Ge5Si (space group Imm2), (010) surface, film thickness: 6.1 Å, termination: H by DFT (r2SCAN) -> ionization potential (IP) 4.82 eV
MnP-type NiSi (space group Pnma), (100) surface, 10.4 Å film by DFT-LDA (remark: doubtful: it includes the strain energy of another functional's geometry) -> E_surf 2.57 J/m2
indium gallium nitride In3GaN4 (space group P3m1) by r²SCANh -> calculated widest gap in the density of states around E_F 0.830 eV, calculated energy of the lowest unoccupied state relative to the highest occupied state 0.830 eV
hafnium zirconium oxide Hf3ZrO8 (space group I-42m) by DFT (PBEsol) (remark: doubtful) -> m_h* (harmonic average over directions) 1.272 m_e
magnesium zinc oxide MgZnO2 (space group R3m), (11-20) surface, 6.5 Å thick film by DFT (PBEsol) -> ionization potential (IP) 5.62 eV
NbCu2 intermetallic (space group Fd-3m), neutral Nb-on-Cu antisite defect (NbCu), 24 atoms per supercell by rev-vdW-DF2 -> density of states N(E) averaged over approximately E_F ± 0.4 eV 1.039 states/eV per atom
ZnPb intermetallic (space group Pm-3m) by MACE-MPA-0 (machine-learned potential) -> E_f 0.17 eV/atom
rutile zinc(II) fluoride, neutral F interstitial (F_i), 24 atoms per supercell by HSE06@PBE -> calculated energy of the lowest unoccupied state relative to the highest occupied state 3.197 eV, M_tot per cell 1 Bohr magnetons, largest atomic spin magnetic moment 0.361 Bohr magnetons
TiSe (titanium(II) selenide) (space group Pnma), neutral Ti vacancy (VTi), 32-site supercell, μ_Ti at the Ti-rich limit by DFT (r2SCAN) (remark: doubtful: it includes the strain energy of another functional's geometry) -> E_f 1.19 eV
AgCu5Sn2 intermetallic (space group Pmm2), neutral Sn vacancy (VSn) (site 2 of 2), 32 atoms per supercell by DFT (PBEsol) -> density of states N(E) averaged over approximately E_F ± 0.4 eV 0.295 states/eV per atom
InBNP (space group R3m), (11-20) surface, 5.1 Å film by DFT (PBE) -> WF 4.93 eV
GaSb (gallium(III) antimonide), (100) film, roughly 11 Å in thickness, outermost Sb sites occupied by Bi by DFT-LDA -> WF 4.22 eV
Sn2SiGe3 (space group Cm) by DFT (PBEsol) -> theoretical density 5.145 g/cm^3, mean nearest-neighbour (NN) spacing 2.491 angstrom, lattice constant a 18.25 angstrom, unit-cell edge length b 4.186 angstrom, cell length c 8.396 angstrom, β (conventional cell) 103.4 degrees
rutile germanium(IV) oxide, O-site Cl (ClO), 1 of 16 replaced by SevenNet-l3i5 (machine-learned potential) -> substitutional energy 3.72 eV
GeSi3 (space group R3m), Si-site P (PSi) (next to 3 Ge and 1 Si), biaxial ε_∥ = +4.5% in (0001) ({111} in cubic indices), 1/21 substitution by DFT (PBE) -> lattice constant a 4.096 angstrom, cell length c 18.72 angstrom, average bond length at the dopant site (4 nearest neighbors) 2.464 angstrom, ΔV_atom/V_atom -0.860 %
CoAgCu2 intermetallic (space group P4/mmm) by EAM (force field) -> mean atomic volume 13.4 A^3/atom
C14 Laves phase NbFe2 (space group P63/mmc) by DFT (PBEsol) (remark: doubtful) -> mean atomic volume 12.4 A^3/atom
YNiAl intermetallic (space group P-62m) by DFT (r2SCAN) -> density of states N(E) averaged over approximately E_F ± 0.4 eV 0.694 states/eV per atom
Ge2SSe3, sheet by DFT (PBEsol) (remark: doubtful) -> WF 5.56 eV
scandium aluminum nitride Sc7AlN8 (space group C2/m), neutral Sc vacancy (VSc) (site 1 of 4), 32 atoms per supercell by DFT (PBEsol) -> average nearest-neighbor outward relaxation at the defect site 0.121 angstrom, maximum host-atom displacement Δr_max 0.158 angstrom
rutile (titanium(IV) oxide), (110) surface, 6.6 Å thick film by Buckingham (force field) -> E_surf 1.72 J/m2 [measured: TiO2 (rutile, P42/mnm): mean surface energy = 2.2 J/m² (calorimetry)]
Li (elemental lithium) (space group Im-3m), (110) surface, 12.1 Å thick film by PET-MAD-S 1.6 (machine-learned potential) -> E_surf 0.49 J/m2
strontium palladium germanide SrPd2Ge2 (space group I4/mmm), (100) surface, 8.7 Å thick film by optB88-vdW (remark: doubtful: it includes the strain energy of another functional's geometry) -> E_surf 1.08 J/m2
rutile vanadium(IV) oxide (space group P42/mnm) by optB86b-vdW+U -> density of states N(E) averaged over approximately E_F ± 0.2 eV 0.572 states/eV per atom, spin polarisation near the Fermi level 100 %, largest atomic spin magnetic moment 1.168 Bohr magnetons
CsK3Cl2I2 (space group I4/mmm) by DFT (PBEsol) (remark: doubtful) -> m_h* (harmonic average over directions) 1.189 m_e
rubidium lanthanum sulfide RbLaS2 (space group R-3m), neutral La-on-Rb antisite defect (LaRb), 28-atom supercell at -2% (0001) epitaxial strain by hybrid DFT (HSE06) (remark: doubtful) -> M_tot per cell 2 Bohr magnetons
MnS2 (manganese disulphide) (space group Pa-3), (001) surface, 8.2 Å thick film by DFT (PBEsol) (remark: doubtful) -> WF 4.74 eV
Ge4Si (space group C2/m) by DFT-LDA -> calculated band gap 0.38 eV [measured: Ge0.8Si0.2 (alloy, Fd-3m): band gap = 0.86 eV (single crystal)]
Li3Bi (trilithium bismuthide) (space group P63/mmc) by DFT (PBEsol) -> lattice constant a 4.763 angstrom, cell length c 8.463 angstrom, theoretical density 4.590 g/cm^3, mean nearest-neighbour (NN) spacing 2.749 angstrom, smallest interatomic separation 2.748 angstrom [measured: Li3Bi (cubic, Fm-3m): density = 5.03 g/cm³ (X-ray)]
MgGa2O4 (magnesium gallium oxide) (space group R3m), neutral O vacancy (VO) (site 2 of 4), 28-site supercell, all Δμ = 0 relative to the elemental phases by DFT (PBE) (remark: doubtful: it includes the strain energy of another functional's geometry) -> E_f 5.24 eV
SiO2 (silicon(IV) oxide) (space group P6322) by rigid-ion Morse (force field) (remark: doubtful) -> mean atomic volume 17.0 A^3/atom [measured: SiO2 (P3221): volume = 12.58 Å³/atom (298 K, diffraction)]
tantalum niobium oxide TaNbO5 (space group C2/m) by DFT (PBE) (remark: doubtful: it includes the strain energy of another functional's geometry) -> excess enthalpy over a mechanical mixture of Cmmm Ta2O5 and Cmmm Nb2O5 -0.420 meV atom⁻¹